{"formula": "HfTiNbGa", "sg": "P4mm", "xc": "MACE-MPA-0 (machine-learned potential)", "atomic volume [Å^3/atom]": 18.2}
{"formula": "Nb3Cr", "sg": "P4/mmm", "xc": "HISS", "calculated Eg [eV]": 0.00}
{"formula": "Zn2SnTe4", "sg": "I-4", "xc": "N12", "directionally averaged hole effective mass (harmonic mean) [m₀]": 0.168}
{"formula": "aluminum thiophosphate", "sg": "I-4", "xc": "HSE06", "calculated Eg [eV]": 3.55}
{"formula": "Nb2CrCN2", "sg": "Pm", "xc": "HISS", "calculated Eg [eV]": 0.00}
{"formula": "InAl2As3", "sg": "Imm2", "case": "(001) in-plane biaxial strain of -1.2%", "xc": "PET-MAD-S 1.6 (machine-learned potential)", "atomic volume [Å^3/atom]": 24.3}
{"formula": "SrLiSi", "sg": "P63/mmc", "xc": "LDA+SOC", "calculated Eg [eV]": 0.00}
{"formula": "TiNbTaN3", "sg": "Cm", "xc": "MS-PBEl", "remark": "doubtful: it includes the strain energy of another functional's geometry", "formation energy per atom [eV per atom]": -1.14}
{"formula": "FrNaHgS2", "sg": "I-4m2", "xc": "r2SCAN", "ρ [g/cc]": 5.889, "nearest-neighbor distance averaged over all atoms [Å]": 2.901, "a-axis length [Å]": 4.457, "lattice parameter c [Å]": 14.50, "average distance from the Na site to its 4 nearest neighbors [Å]": 2.673}
{"formula": "CuAl7", "sg": "P4/mmm", "xc": "r2SCAN", "ρ [g/cc]": 3.439, "nearest-neighbor distance averaged over all atoms [Å]": 2.747, "a-axis length [Å]": 3.941, "lattice parameter c [Å]": 7.849, "average distance from the Cu site to its 12 nearest neighbors [Å]": 2.751}
{"formula": "RbLiTeBr6", "sg": "P312", "xc": "HISS", "remark": "without LO-TO splitting", "highest phonon wavenumber at q = 0 (without LO–TO splitting) [cm^-1]": 254}
{"formula": "SrCu2Te2", "sg": "I4/mmm", "case": "uniaxially strained by -2.4% along [100]", "xc": "rev-vdW-DF2", "remark": "without LO-TO splitting", "highest phonon wavenumber at q = 0 (without LO–TO splitting) [cm^-1]": 144}
{"formula": "TiV2Ru", "sg": "F-43m", "case": "at 3 GPa", "xc": "PET-MAD-S 1.6 (machine-learned potential)", "atomic volume [Å^3/atom]": 13.7}
{"formula": "purple plague (AuAl2)", "sg": "Fm-3m", "case": "+2.4% biaxial strain in the (001) plane, other dimensions held", "xc": "EAM (force field)", "energy relative to the unstrained structure [meV atom⁻¹]": 8.107, "half-trace of the in-plane stress tensor (compression negative) [GPa]": 2.623}
{"formula": "Cs2BaCd2O4", "sg": "C2/m", "xc": "MS1", "atomic volume [Å^3/atom]": 23.2}
{"formula": "zinc-blende aluminum antimonide", "case": "(110) in-plane biaxial strain of +0.75%", "xc": "r2SCAN", "low-frequency dielectric constant": 11.6, "observed": "unstrained AlSb (F-43m): static permittivity = 12.04"}